Relaxed structures from a DFT study of interstitial Mn in ZnTe (F-43m)

They can include metastable forms and reference structures, such as a clean host or a free molecule. Learned potentials proposed many of the starting structures, and made any amorphous part.

A periodic cell (MnTe64Zn64, charge +1, atomic moments summing to 3.8 μB), relaxed in r2SCAN+rVV10:
129
Lattice="-12.1628 0 12.1628 0 12.1628 12.1628 -12.1628 12.1628 0" pbc="T T T"
Zn -6.09 6.084 0.005
Zn -6.084 3.044 3.04
Zn -0.06 2.997 3.022
Zn -9.124 6.085 3.039
Zn -3.051 6.077 3.045
Zn -6.088 9.118 3.04
Zn -9.167 12.158 2.997
Te -4.566 4.559 4.563
Te -7.604 7.602 4.559
Te -10.64 10.64 4.554
Te -13.701 13.661 4.575
Zn -6.084 0.011 6.079
Zn -9.123 3.044 6.079
Zn -3.055 3.041 6.08
Zn -12.158 6.084 6.074
Zn -6.086 6.086 6.077
Zn -0.061 6.103 6.122
Zn -15.185 9.133 6.072
Zn -9.123 9.118 6.075
Zn -3.047 9.126 6.09
Zn -12.183 12.133 6.076
Zn -6.064 12.161 6.099
Zn -9.275 15.115 6.17
Te -7.6 4.559 7.596
Te -10.639 7.598 7.599
Te -4.562 7.598 7.601
Te -13.677 10.624 7.619
Te -7.597 10.639 7.596
Te -16.724 13.678 7.604
Te -13.699 16.709 7.619
Te -10.688 13.598 7.685
Zn -6.084 3.042 9.11
Zn -9.119 6.076 9.111
Zn -3.042 6.09 9.121
Zn -18.255 9.133 9.141
Zn -12.147 9.109 9.138
Zn -6.072 9.126 9.117
Zn -0.015 9.135 9.127
Zn -15.205 12.158 9.121
Zn -3.037 12.157 9.127
Zn -6.063 15.185 9.126
Zn -9.166 18.284 9.125
Zn -15.157 6.059 9.168
Zn -9.101 12.113 9.171
Zn -12.182 15.21 9.152
Te -10.644 4.559 10.633
Te -7.602 7.602 10.633
Te -16.708 10.625 10.649
Te -4.563 10.647 10.639
Te -19.753 13.662 10.626
Te -7.601 13.69 10.642
Te -16.708 16.709 10.627
Te -10.641 16.731 10.644
Te -13.687 19.77 10.639
Te -13.654 7.59 10.672
Te -10.63 10.606 10.678
Te -13.674 13.657 10.651
Zn -9.143 2.997 12.105
Zn -6.042 6.102 12.103
Zn -3.037 9.135 12.149
Zn -18.251 12.134 12.143
Zn -0.017 12.155 12.147
Zn -15.174 15.21 12.143
Zn -12.134 6.071 12.192
Zn -15.189 9.109 12.178
Zn -9.111 9.085 12.199
Zn -12.148 12.146 12.178
Zn -6.076 12.173 12.158
Zn -9.124 15.211 12.167
Zn -3.047 15.195 12.163
Zn -12.168 18.263 12.158
Zn -9.137 21.288 12.161
Te -16.642 13.599 13.638
Te -19.709 16.665 13.584
Te -13.694 4.559 13.682
Te -10.587 7.536 13.739
Te -16.727 7.598 13.687
Te -19.773 10.64 13.687
Te -13.649 10.605 13.696
Te -7.603 10.651 13.68
Te -22.826 13.687 13.665
Te -10.64 13.685 13.686
Te -4.563 13.681 13.687
Te -13.682 16.731 13.685
Te -7.604 16.725 13.684
Te -16.732 19.777 13.664
Te -10.644 19.764 13.682
Te -13.686 22.804 13.678
Zn -18.157 15.116 15.052
Zn -12.127 9.084 15.215
Zn -6.047 9.173 15.178
Zn -15.155 12.113 15.224
Zn -9.119 12.171 15.207
Zn -3.045 12.16 15.196
Zn -12.159 15.211 15.201
Zn -15.201 18.284 15.161
Zn -12.165 21.288 15.189
Mn -21.189 18.129 15.302
Te -13.693 7.603 16.724
Te -16.73 10.639 16.728
Te -10.647 10.65 16.723
Te -19.776 13.701 16.713
Te -13.684 13.69 16.725
Te -7.601 13.686 16.724
Te -16.747 16.727 16.712
Te -10.643 16.725 16.722
Te -13.684 19.759 16.715
Te -16.714 22.811 16.734
Te -22.907 16.664 16.781
Zn -19.728 16.671 16.768
Te -19.719 19.855 16.77
Zn -12.168 12.173 18.249
Zn -9.147 9.173 18.279
Zn -15.2 15.186 18.262
Zn -18.171 18.39 18.318
Te -19.776 16.727 19.743
Te -13.687 10.647 19.762
Te -16.72 13.68 19.768
Te -10.639 13.682 19.763
Te -13.68 16.719 19.758
Te -22.824 19.778 19.756
Te -16.651 19.793 19.839
Te -19.755 22.811 19.775
Zn -9.131 12.161 21.281
Zn -12.163 15.196 21.279
Te -13.689 13.683 22.799
Te -16.73 16.719 22.808
Te -19.774 19.759 22.805
Te -22.812 22.804 22.803

A periodic cell (MnTe64Zn64, charge -1, atomic moments summing to 3.8 μB), relaxed in r2SCAN+rVV10 with forces of up to 0.14 eV/Å left:
129
Lattice="-12.1628 0 12.1628 0 12.1628 12.1628 -12.1628 12.1628 0" pbc="T T T"
Zn -3.032 3.04 0.009
Zn -12.152 9.135 3.04
Zn -9.114 12.144 3.048
Zn -15.198 12.163 3.042
Zn -12.172 15.198 3.052
Te -4.56 4.558 4.561
Te -7.601 7.598 4.561
Te -10.643 10.64 4.566
Te -13.689 13.671 4.566
Zn -3.042 3.039 6.082
Zn -12.161 6.081 6.086
Zn -6.078 6.084 6.084
Zn -9.12 9.125 6.083
Zn -12.184 12.141 6.091
Zn -6.077 12.156 6.086
Zn -12.193 18.256 6.128
Zn -9.119 15.24 6.154
Te -7.601 4.558 7.602
Te -10.636 7.599 7.607
Te -4.558 7.6 7.604
Te -13.71 10.608 7.594
Te -7.6 10.639 7.607
Te -16.722 13.675 7.602
Te -10.661 13.656 7.607
Te -13.699 16.711 7.624
Zn -12.151 3.04 9.131
Zn -6.079 3.04 9.12
Zn -9.119 6.081 9.129
Zn -12.171 9.121 9.122
Zn -6.081 9.124 9.124
Zn -15.205 12.144 9.12
Zn -21.281 12.164 9.128
Zn -9.129 12.16 9.123
Zn -12.169 15.18 9.124
Zn -15.2 18.245 9.128
Zn -6.071 15.179 9.193
Zn -9.149 18.262 9.231
Te -10.641 4.56 10.648
Te -13.727 7.593 10.598
Te -7.595 7.602 10.644
Te -16.73 10.608 10.616
Te -10.646 10.641 10.633
Te -4.556 10.641 10.641
Te -19.757 13.672 10.637
Te -13.684 13.655 10.641
Te -16.704 16.712 10.63
Te -13.683 19.767 10.643
Te -7.605 13.646 10.667
Te -10.671 16.7 10.667
Zn -12.206 6.088 12.118
Zn -18.234 12.141 12.142
Zn -18.2 18.257 12.137
Zn -12.156 0.013 12.168
Zn -18.239 6.081 12.162
Zn -21.284 9.136 12.172
Zn -15.202 9.121 12.154
Zn -9.122 9.129 12.152
Zn -3.044 9.121 12.167
Zn -6.084 12.143 12.174
Zn -12.157 12.151 12.169
Zn -21.27 15.199 12.154
Zn -15.199 15.181 12.155
Zn -9.12 15.196 12.162
Zn -12.171 18.239 12.153
Te -10.728 7.653 13.595
Te -19.722 16.723 13.607
Te -13.677 4.559 13.683
Te -16.718 7.599 13.688
Te -19.759 10.64 13.682
Te -13.691 10.639 13.68
Te -7.601 10.634 13.68
Te -22.795 13.688 13.693
Te -16.714 13.653 13.664
Te -10.638 13.672 13.687
Te -4.56 13.676 13.683
Te -13.657 16.701 13.654
Te -7.601 16.72 13.682
Te -16.702 19.761 13.699
Te -10.646 19.763 13.677
Te -13.677 22.807 13.68
Mn -9.213 6.111 15.119
Zn -15.196 6.081 15.206
Zn -18.242 9.125 15.205
Zn -12.171 9.127 15.203
Zn -6.064 9.15 15.209
Zn -15.198 12.158 15.199
Zn -9.119 12.152 15.206
Zn -18.166 15.23 15.207
Zn -12.162 15.197 15.204
Zn -6.079 15.2 15.201
Zn -9.126 18.248 15.198
Zn -15.095 18.259 15.18
Zn -19.915 16.732 16.566
Te -13.682 7.603 16.73
Te -16.718 10.64 16.725
Te -10.645 10.634 16.724
Te -19.765 13.646 16.724
Te -13.656 13.646 16.722
Te -7.6 13.677 16.725
Te -16.529 16.701 16.68
Te -10.642 16.72 16.724
Te -13.654 19.788 16.735
Te -19.789 19.874 16.7
Te -16.704 22.811 16.731
Te -22.887 16.723 16.767
Zn -18.415 18.008 18.081
Zn -15.201 9.125 18.245
Zn -12.15 12.143 18.242
Zn -9.124 15.2 18.246
Zn -18.243 24.317 18.244
Zn -9.116 9.152 18.261
Zn -15.131 15.181 18.255
Zn -15.255 21.229 18.268
Te -16.828 19.651 19.659
Te -13.684 10.642 19.769
Te -16.724 13.698 19.763
Te -10.641 13.676 19.766
Te -13.665 16.725 19.786
Te -22.791 19.762 19.785
Te -19.756 22.811 19.785
Te -19.811 16.701 19.964
Zn -15.258 18.264 21.229
Zn -18.218 21.23 21.232
Zn -12.159 9.122 21.28
Zn -15.212 12.173 21.276
Te -13.682 13.683 22.805
Te -16.703 16.724 22.821
Te -19.751 19.789 22.832
Te -22.808 22.807 22.809

A periodic cell (MnTe64Zn64, atomic moments summing to 4.4 μB), relaxed in r2SCAN+rVV10:
129
Lattice="-12.1628 0 12.1628 0 12.1628 12.1628 -12.1628 12.1628 0" pbc="T T T"
Zn -6.086 6.085 0
Zn -9.124 9.127 0.001
Zn -6.081 3.042 3.042
Zn -0.049 3.011 3.037
Zn -9.124 6.084 3.04
Zn -3.041 6.082 3.043
Zn -12.164 9.127 3.041
Zn -6.084 9.124 3.04
Zn -9.139 12.137 3.027
Te -4.558 4.558 4.565
Te -7.602 7.6 4.562
Te -10.652 10.642 4.568
Te -13.702 13.655 4.571
Zn -9.121 3.042 6.083
Zn -12.164 6.084 6.08
Zn -6.081 6.084 6.083
Zn -0.055 6.093 6.124
Zn -9.125 9.124 6.08
Zn -3.044 9.128 6.085
Zn -12.184 12.143 6.091
Zn -6.068 12.139 6.098
Zn -18.243 12.161 6.084
Zn -15.206 15.201 6.085
Zn -9.188 15.156 6.142
Te -7.599 4.557 7.606
Te -10.642 7.598 7.602
Te -4.559 7.6 7.606
Te -13.692 10.619 7.612
Te -7.608 10.639 7.608
Te -10.668 13.626 7.649
Te -16.724 13.678 7.604
Te -13.703 16.711 7.629
Zn -12.163 3.041 9.121
Zn -15.198 6.081 9.129
Zn -9.12 6.081 9.124
Zn -3.039 6.088 9.126
Zn -12.163 9.114 9.13
Zn -6.08 9.127 9.122
Zn -0.003 9.129 9.125
Zn -15.206 12.154 9.123
Zn -18.243 15.2 9.123
Zn -12.177 15.194 9.139
Zn -9.122 12.134 9.154
Zn -6.074 15.194 9.152
Zn -9.151 18.261 9.157
Te -10.651 4.56 10.638
Te -13.684 7.593 10.642
Te -7.597 7.604 10.642
Te -16.718 10.619 10.638
Te -4.56 10.644 10.641
Te -19.759 13.655 10.627
Te -7.607 13.674 10.647
Te -16.697 16.711 10.625
Te -13.684 19.766 10.643
Te -10.644 10.619 10.657
Te -13.68 13.657 10.65
Te -10.659 16.718 10.651
Zn -9.128 3.013 12.116
Zn -6.042 6.091 12.112
Zn -18.237 12.145 12.145
Zn -12.163 0.008 12.166
Zn -12.162 6.091 12.167
Zn -15.197 9.114 12.164
Zn -9.124 9.108 12.18
Zn -3.04 9.128 12.162
Zn -12.156 12.147 12.172
Zn -6.079 12.167 12.161
Zn -15.19 15.194 12.154
Zn -9.126 15.205 12.161
Zn -3.044 15.203 12.164
Zn -12.169 18.251 12.163
Te -19.707 16.67 13.565
Te -13.69 4.558 13.677
Te -16.725 7.599 13.684
Te -10.638 7.585 13.689
Te -19.76 10.642 13.676
Te -13.672 10.619 13.685
Te -7.599 10.648 13.675
Te -16.681 13.628 13.664
Te -22.8 13.685 13.688
Te -10.642 13.681 13.685
Te -4.561 13.679 13.686
Te -13.682 16.719 13.674
Te -7.603 16.72 13.683
Te -16.723 19.764 13.682
Te -10.646 19.765 13.682
Te -13.682 22.806 13.683
Zn -18.191 15.156 15.145
Zn -12.149 9.109 15.204
Zn -6.054 9.17 15.192
Zn -15.174 12.136 15.206
Zn -9.122 12.161 15.206
Zn -3.042 12.161 15.201
Zn -12.166 15.205 15.202
Zn -15.174 18.262 15.182
Mn -21.242 18.175 15.251
Te -13.689 7.604 16.731
Te -16.721 10.64 16.719
Te -10.655 10.649 16.728
Te -19.768 13.628 16.727
Te -13.681 13.676 16.721
Te -7.6 13.677 16.726
Zn -19.78 16.695 16.722
Te -16.663 16.714 16.71
Te -10.645 16.72 16.724
Te -13.683 19.769 16.725
Te -16.708 22.815 16.727
Te -22.929 16.669 16.785
Te -19.736 19.885 16.755
Zn -12.167 12.169 18.249
Zn -18.247 18.27 18.246
Zn -15.21 21.281 18.247
Zn -9.136 9.171 18.273
Zn -15.177 15.194 18.254
Te -13.686 10.644 19.767
Te -16.73 13.692 19.76
Te -10.64 13.68 19.766
Te -19.782 16.714 19.831
Te -13.68 16.727 19.77
Te -22.808 19.765 19.768
Te -16.71 19.755 19.779
Te -19.763 22.815 19.783
Zn -15.208 12.17 21.283
Zn -9.127 12.161 21.285
Zn -18.243 21.28 21.281
Te -13.685 13.682 22.804
Te -16.72 16.727 22.81
Te -19.766 19.769 22.806
Te -22.807 22.807 22.808

A periodic cell (MnTe64Zn64, charge +2, atomic moments summing to 4.6 μB), relaxed in r2SCAN+rVV10:
129
Lattice="-12.1628 0 12.1628 0 12.1628 12.1628 -12.1628 12.1628 0" pbc="T T T"
Zn -0.018 0.022 0.021
Zn -3.024 3.027 0.018
Zn -6.045 6.05 0.029
Zn -9.16 9.163 0.03
Zn -3.024 0.02 3.026
Zn -6.064 3.047 3.044
Zn -0.017 3.026 3.025
Zn -3.042 6.067 3.045
Zn -12.159 9.139 3.043
Zn -9.135 12.161 3.043
Zn -9.118 6.09 3.055
Zn -6.086 9.121 3.056
Te -4.565 4.566 4.567
Te -7.6 7.602 4.565
Te -10.637 10.638 4.565
Te -13.682 13.683 4.564
Zn -6.045 0.035 6.047
Zn -0.025 6.049 6.046
Zn -15.175 9.162 6.047
Zn -9.159 15.179 6.047
Zn -3.041 3.048 6.066
Zn -9.119 3.06 6.087
Zn -12.148 6.09 6.087
Zn -6.082 6.09 6.086
Zn -9.12 9.123 6.083
Zn -3.053 9.122 6.088
Zn -12.158 12.163 6.067
Zn -6.084 12.151 6.088
Te -7.6 4.566 7.603
Te -10.637 7.602 7.604
Te -4.562 7.603 7.603
Te -13.676 10.64 7.604
Te -7.601 10.638 7.603
Te -16.725 13.691 7.604
Te -10.638 13.678 7.604
Te -13.687 16.729 7.603
Zn -12.159 3.046 9.138
Zn -6.085 3.06 9.12
Zn -9.119 6.085 9.121
Zn -3.052 6.091 9.119
Zn -12.149 9.12 9.118
Zn -6.081 9.123 9.121
Zn -15.18 12.19 9.098
Zn -9.115 12.153 9.119
Zn -3.041 12.162 9.138
Zn -12.188 15.182 9.096
Zn -9.162 0.035 9.164
Zn -15.176 6.048 9.162
Zn -18.154 9.221 9.21
Zn -0.028 9.166 9.164
Zn -6.043 15.179 9.163
Zn -9.215 18.15 9.225
Te -10.637 4.565 10.639
Te -13.676 7.602 10.643
Te -7.601 7.603 10.64
Te -10.638 10.64 10.641
Te -4.563 10.638 10.64
Te -19.762 13.69 10.641
Te -7.6 13.678 10.643
Te -16.725 16.729 10.642
Te -13.685 19.764 10.64
Te -16.675 10.686 10.688
Te -13.683 13.685 10.651
Te -10.687 16.671 10.689
Zn -6.084 6.092 12.15
Zn -9.135 3.047 12.161
Zn -12.158 6.069 12.161
Zn -15.181 9.1 12.188
Zn -9.116 9.121 12.151
Zn -3.041 9.139 12.161
Zn -18.266 12.187 12.184
Zn -12.154 12.161 12.155
Zn -6.062 12.163 12.162
Zn -15.21 15.215 12.159
Zn -9.094 15.183 12.19
Zn -12.182 18.27 12.184
Te -13.681 4.562 13.684
Te -16.724 7.601 13.691
Te -10.639 7.604 13.679
Te -19.762 10.639 13.689
Te -7.601 10.641 13.679
Te -13.684 10.652 13.683
Te -22.802 13.684 13.685
Te -16.718 13.683 13.683
Te -10.649 13.686 13.684
Te -4.561 13.684 13.685
Te -19.764 16.729 13.679
Te -13.681 16.721 13.683
Te -7.599 16.727 13.691
Te -16.726 19.766 13.68
Te -10.638 19.764 13.689
Te -13.683 22.804 13.685
Zn -9.16 6.048 15.178
Zn -12.191 9.099 15.177
Zn -6.042 9.166 15.177
Zn -15.211 12.162 15.212
Zn -9.096 12.193 15.179
Zn -18.273 15.181 15.179
Zn -12.158 15.216 15.211
Zn -15.178 18.274 15.181
Te -13.688 7.603 16.728
Te -16.725 10.64 16.728
Te -10.694 10.692 16.669
Te -19.763 13.677 16.73
Te -13.682 13.685 16.719
Te -7.602 13.691 16.728
Te -22.815 16.714 16.716
Te -16.671 16.669 16.673
Te -10.639 16.728 16.727
Te -19.764 19.763 16.735
Te -13.677 19.766 16.729
Te -16.714 22.817 16.718
Zn -9.216 9.236 18.149
Zn -18.131 18.15 18.143
Zn -12.185 12.19 18.267
Zn -15.177 15.183 18.274
Mn -19.774 19.739 19.741
Te -13.686 10.64 19.764
Te -16.725 13.677 19.767
Te -10.64 13.689 19.765
Te -19.76 16.732 19.764
Te -13.676 16.728 19.767
Te -22.791 19.765 19.765
Te -16.73 19.762 19.768
Te -19.765 22.8 19.766
Te -13.683 13.684 22.806
Te -16.713 16.715 22.818
Te -19.762 19.764 22.797
Te -22.815 22.817 22.818

A periodic cell (MnTe64Zn64, charge +2, atomic moments summing to 4.5 μB), relaxed in r2SCAN+rVV10:
129
Lattice="-12.1628 0 12.1628 0 12.1628 12.1628 -12.1628 12.1628 0" pbc="T T T"
Zn -0.002 0.008 0.005
Zn -9.122 9.127 0.004
Zn -12.167 9.123 3.048
Zn -9.123 12.167 3.043
Te -4.613 4.519 4.517
Te -7.618 7.619 4.546
Te -10.643 10.647 4.562
Te -13.672 13.675 4.551
Zn -6.188 6.095 6.086
Mn -3.058 6.079 6.089
Zn -9.151 9.121 6.085
Zn -12.17 12.144 6.087
Zn -15.207 15.11 6.08
Te -7.614 4.55 7.615
Te -10.649 7.602 7.603
Te -13.685 10.639 7.603
Te -7.62 10.659 7.581
Te -16.736 13.675 7.617
Te -10.633 13.672 7.586
Te -4.607 7.651 7.651
Te -13.644 16.685 7.651
Zn -9.122 0.006 9.123
Zn -12.166 3.05 9.121
Zn -9.149 6.087 9.118
Zn -18.24 9.122 9.12
Zn -12.168 9.123 9.121
Zn -15.202 12.142 9.118
Zn -9.126 12.168 9.14
Zn -18.256 15.199 9.134
Zn -15.208 18.256 9.233
Zn -6.231 9.27 9.271
Zn -12.04 15.079 9.255
Te -10.643 4.562 10.647
Te -13.685 7.602 10.64
Te -16.727 10.646 10.645
Te -10.648 10.637 10.641
Te -19.768 13.682 10.648
Te -7.598 13.689 10.639
Te -7.62 7.579 10.662
Te -4.54 10.658 10.662
Te -13.706 13.669 10.66
Te -16.737 16.713 10.659
Te -10.631 16.746 10.658
Te -13.667 19.783 10.662
Zn -12.171 6.088 12.141
Zn -15.203 9.121 12.138
Zn -9.122 3.047 12.163
Zn -9.128 9.139 12.17
Zn -18.243 12.171 12.164
Zn -12.149 12.165 12.167
Zn -6.101 12.168 12.167
Zn -15.201 15.212 12.19
Zn -9.126 15.19 12.163
Zn -12.168 18.245 12.192
Zn -18.24 18.252 12.192
Zn -15.208 21.286 12.195
Te -13.674 4.548 13.675
Te -16.742 7.619 13.672
Te -10.635 7.58 13.677
Te -19.768 10.65 13.681
Te -7.6 10.637 13.692
Te -13.71 10.655 13.672
Te -22.801 13.683 13.682
Te -16.726 13.684 13.685
Te -10.648 13.687 13.691
Te -4.544 13.671 13.673
Te -19.767 16.725 13.685
Te -13.684 16.726 13.692
Te -7.618 16.746 13.67
Te -16.723 19.764 13.694
Te -10.642 19.77 13.684
Te -13.682 22.81 13.687
Zn -15.207 6.086 15.099
Zn -12.035 9.261 15.075
Zn -6.222 15.072 15.073
Zn -18.258 9.14 15.195
Zn -15.203 12.193 15.211
Zn -9.127 12.162 15.193
Zn -24.316 15.199 15.196
Zn -18.242 15.211 15.209
Zn -12.167 15.209 15.209
Zn -15.204 18.246 15.216
Zn -9.15 18.243 15.208
Zn -21.263 18.251 15.212
Zn -18.244 21.286 15.21
Zn -15.21 24.308 15.212
Te -13.652 7.641 16.693
Te -16.74 10.658 16.714
Te -19.767 13.684 16.725
Te -13.684 13.689 16.727
Te -7.618 13.666 16.75
Te -22.797 16.713 16.718
Te -16.725 16.724 16.726
Te -10.649 16.726 16.727
Te -19.761 19.764 16.729
Te -13.683 19.766 16.726
Te -16.724 22.801 16.728
Te -10.632 10.653 16.754
Zn -12.168 12.193 18.246
Zn -15.204 15.217 18.245
Zn -9.148 15.212 18.243
Zn -18.235 18.249 18.248
Zn -12.174 18.248 18.247
Zn -21.259 21.283 18.246
Zn -15.204 21.28 18.247
Zn -18.238 24.305 18.245
Zn -15.206 9.238 18.253
Zn -18.242 12.194 18.251
Zn -21.264 15.21 18.252
Zn -24.224 18.253 18.25
Te -13.668 10.658 19.788
Te -16.724 13.69 19.766
Te -10.642 13.684 19.77
Te -19.761 16.726 19.766
Te -13.683 16.724 19.767
Te -22.792 19.78 19.786
Te -16.724 19.766 19.768
Te -19.765 22.808 19.77
Zn -15.209 12.195 21.286
Zn -18.244 15.211 21.284
Zn -21.26 18.244 21.285
Zn -15.204 18.248 21.278
Zn -24.311 21.303 21.304
Te -13.681 13.686 22.81
Te -16.725 16.726 22.803
Te -19.766 19.769 22.809
Te -22.8 22.814 22.815
Zn -15.21 15.212 24.305
Zn -18.242 18.245 24.303

A periodic cell (MnTe27Zn27, charge +2, atomic moments summing to 4.6 μB), relaxed in r2SCAN+rVV10 with forces of up to 0.14 eV/Å left:
55
Lattice="9.1221 0 -9.1221 0 9.1221 -9.1221 9.1221 9.1221 0" pbc="T T T"
Te 13.649 13.662 -16.794
Te 10.66 10.572 -16.746
Te 16.744 16.659 -16.743
Zn 9.137 12.092 -15.227
Zn 12.17 15.156 -15.188
Zn 15.229 18.195 -15.227
Te 10.653 7.536 -13.713
Te 7.612 10.58 -13.721
Te 13.705 10.572 -13.722
Te 10.646 13.613 -13.719
Te 16.737 13.606 -13.716
Te 13.697 16.672 -13.72
Zn 9.128 9.08 -12.21
Zn 6.102 12.11 -12.214
Zn 12.158 12.143 -12.168
Zn 9.167 15.134 -12.165
Zn 15.182 15.172 -12.173
Zn 12.194 18.171 -12.167
Zn 9.253 3.114 -12.099
Zn 15.103 8.955 -12.084
Te 7.612 7.546 -10.691
Te 4.581 10.591 -10.69
Te 10.648 10.579 -10.692
Te 16.752 10.573 -10.682
Te 7.608 13.616 -10.688
Te 13.695 13.621 -10.679
Te 10.668 16.655 -10.675
Te 10.708 4.557 -10.605
Te 13.649 7.49 -10.613
Zn 6.065 9.047 -9.184
Zn 9.154 12.134 -9.185
Zn 12.183 15.142 -9.157
Zn 9.087 6.056 -9.142
Zn 12.168 9.12 -9.149
Zn 3.064 12.065 -9.145
Zn 15.187 12.152 -9.133
Zn 6.145 15.141 -9.137
Zn 9.182 18.147 -9.127
Te 4.576 7.53 -7.652
Te 10.687 7.511 -7.66
Te 10.655 13.617 -7.654
Te 7.624 4.49 -7.625
Te 7.609 10.574 -7.635
Te 13.711 10.577 -7.633
Zn 6.059 6.004 -6.152
Zn 9.211 8.991 -6.203
Zn 12.197 12.142 -6.162
Zn 6.016 12.203 -6.219
Zn 3.045 9.019 -6.145
Zn 9.178 15.16 -6.144
Te 4.569 4.492 -4.603
Te 7.6 7.534 -4.59
Te 10.645 10.583 -4.589
Mn 7.615 10.547 -4.523
Zn 3.057 6.032 -3.107

A periodic cell (MnTe27Zn27, charge +2, net moment 5 μB), relaxed in HSE06 with forces of up to 0.11 eV/Å left:
55
Lattice="9.1221 0 -9.1221 0 9.1221 -9.1221 9.1221 9.1221 0" pbc="T T T"
Te 10.619 10.658 -16.701
Te 13.653 13.704 -16.67
Te 16.705 16.75 -16.699
Zn 9.114 6.137 -15.205
Zn 12.113 9.134 -15.204
Te 10.628 7.613 -13.658
Te 7.573 10.679 -13.658
Te 13.658 10.689 -13.66
Te 10.651 13.703 -13.666
Mn 13.642 13.687 -13.679
Te 16.671 13.702 -13.655
Te 13.661 16.726 -13.661
Zn 9.099 9.15 -12.19
Zn 9.112 3.041 -12.108
Zn 12.153 6.103 -12.146
Zn 15.212 9.136 -12.108
Zn 6.157 6.219 -12.038
Zn 12.035 12.089 -12.024
Te 10.629 4.583 -10.629
Te 13.662 7.616 -10.625
Te 7.633 7.678 -10.563
Te 10.568 10.607 -10.569
Te 4.538 10.681 -10.627
Te 16.707 10.656 -10.613
Te 7.574 13.712 -10.622
Te 13.666 13.7 -10.645
Te 10.62 16.751 -10.613
Zn 9.102 0.026 -9.094
Zn 6.092 3.041 -9.082
Zn 12.109 3.043 -9.107
Zn 2.991 6.136 -9.081
Zn 9.097 6.057 -9.101
Zn 15.213 6.144 -9.108
Zn 6.003 9.151 -9.099
Zn 12.193 9.155 -9.098
Zn 9.101 12.237 -9.098
Te 7.571 4.584 -7.566
Te 4.538 7.612 -7.567
Te 10.557 7.682 -7.643
Te 7.627 10.609 -7.633
Te 13.66 10.676 -7.57
Te 10.624 13.707 -7.57
Zn 12.035 6.239 -6.161
Zn 6.172 12.088 -6.163
Zn 6.092 0.053 -6.085
Zn 9.092 3.042 -6.086
Zn 3.027 3.085 -6.047
Zn 6.052 6.102 -6.042
Zn 9.098 9.155 -6.008
Te 4.537 4.585 -4.537
Te 7.574 7.616 -4.535
Te 10.626 10.677 -4.538
Zn 2.989 0.052 -2.986
Zn 6.054 3.09 -3.023
Zn 9.09 6.143 -2.983

A periodic cell (MnTe27Zn27, charge +1, net moment 4 μB), relaxed in HSE06:
55
Lattice="9.1221 0 -9.1221 0 9.1221 -9.1221 9.1221 9.1221 0" pbc="T T T"
Te 10.608 10.672 -16.758
Te 13.56 13.657 -16.702
Te 16.729 16.843 -16.728
Zn 12.131 9.159 -15.259
Zn 9.163 6.271 -15.172
Zn 15.023 12.116 -15.142
Te 16.67 13.734 -13.757
Te 13.628 16.777 -13.751
Te 7.578 10.674 -13.732
Te 10.607 13.709 -13.73
Te 10.69 7.652 -13.647
Te 13.62 10.589 -13.64
Zn 9.077 9.161 -12.209
Zn 12.136 12.223 -12.203
Zn 18.218 12.205 -12.217
Zn 15.128 15.291 -12.212
Te 7.636 13.655 -10.775
Te 10.592 4.605 -10.691
Te 7.558 7.644 -10.693
Te 10.699 10.589 -10.72
Te 4.506 10.7 -10.706
Te 16.684 10.698 -10.698
Te 13.645 13.733 -10.69
Te 10.585 16.779 -10.71
Te 13.704 7.579 -10.631
Zn 9.197 12.114 -9.313
Zn 9.107 0.089 -9.193
Zn 12.083 3.062 -9.186
Zn 9.072 6.127 -9.168
Zn 6.008 9.173 -9.208
Zn 15.171 12.224 -9.169
Zn 12.123 15.293 -9.209
Zn 12.187 9.109 -9.136
Mn 6.127 15.133 -9.087
Te 4.523 7.643 -7.658
Te 10.585 7.647 -7.656
Te 7.545 10.718 -7.669
Te 13.642 10.703 -7.655
Te 10.579 13.735 -7.668
Te 7.566 4.598 -7.648
Zn 7.604 13.673 -7.606
Zn 6.02 0.09 -6.108
Zn 9.084 3.088 -6.132
Zn 6.049 6.127 -6.144
Zn 12.075 6.151 -6.106
Zn 9.09 9.188 -6.127
Zn 12.117 12.206 -6.121
Te 4.525 4.603 -4.626
Te 7.562 7.65 -4.632
Te 10.6 10.688 -4.612
Zn 6.028 3.061 -3.13
Zn 9.108 6.151 -3.139
Zn 12.123 9.171 -3.091
Zn 3.063 6.096 -3.032
Zn 6.078 9.108 -3.029

A periodic cell (MnTe27Zn27, net moment 5 μB), relaxed in HSE06:
55
Lattice="9.1221 0 -9.1221 0 9.1221 -9.1221 9.1221 9.1221 0" pbc="T T T"
Te 10.611 10.676 -16.764
Te 13.54 13.672 -16.689
Te 16.713 16.878 -16.748
Zn 12.116 9.15 -15.248
Zn 15.099 12.145 -15.176
Zn 18.207 15.273 -15.25
Te 10.619 7.619 -13.721
Te 13.616 10.619 -13.676
Te 7.574 10.674 -13.727
Te 10.608 13.714 -13.731
Te 16.658 13.718 -13.674
Te 13.638 16.775 -13.728
Zn 12.14 6.127 -12.197
Zn 15.176 9.142 -12.178
Zn 9.093 9.152 -12.222
Zn 12.134 12.214 -12.203
Zn 18.214 12.208 -12.192
Zn 15.141 15.274 -12.182
Te 7.648 13.673 -10.798
Te 10.609 4.603 -10.687
Te 7.566 7.646 -10.688
Te 13.651 7.626 -10.687
Te 10.662 10.622 -10.717
Te 4.524 10.697 -10.692
Te 16.689 10.683 -10.691
Te 13.651 13.723 -10.683
Te 10.609 16.772 -10.699
Zn 9.109 0.081 -9.182
Zn 12.104 3.073 -9.166
Zn 9.088 6.13 -9.167
Zn 12.16 9.143 -9.159
Zn 6.029 9.163 -9.185
Zn 9.158 12.147 -9.237
Zn 15.176 12.209 -9.165
Zn 12.152 15.271 -9.191
Mn 6.08 15.178 -9.137
Zn 7.554 13.686 -7.653
Te 10.659 13.716 -7.677
Te 7.57 4.601 -7.649
Te 4.529 7.643 -7.648
Te 10.603 7.648 -7.649
Te 7.565 10.645 -7.649
Te 13.647 10.687 -7.65
Zn 6.033 0.081 -6.108
Zn 9.086 3.084 -6.13
Zn 6.051 6.128 -6.129
Zn 12.084 6.149 -6.096
Zn 9.098 9.16 -6.115
Zn 12.146 12.211 -6.123
Te 4.531 4.605 -4.606
Te 7.565 7.645 -4.609
Te 10.604 10.697 -4.613
Zn 6.05 3.072 -3.113
Zn 9.12 6.146 -3.131
Zn 12.125 9.184 -3.088
